DFT results

GFN1-xTB (tight binding) run on NbTi3O8 (C2/m), +2.4% biaxial strain in the (001) plane finished: calculated band gap = 0.00 eV
HSEsol run on BiSbTe3 (P2/m), +1% uniaxial strain along [010] finished: calculated band gap = 0.39 eV
PW91 run on CSi₅ (P31m) finished: calculated band gap = 0.00 eV
DFT-PBEsol run on NbNO (I4₁md), biaxially strained by +1.5% in the (001) plane finished: calculated band gap = 0.96 eV; vs expt.: NbNO (P21/c): band gap 2.1 eV (film)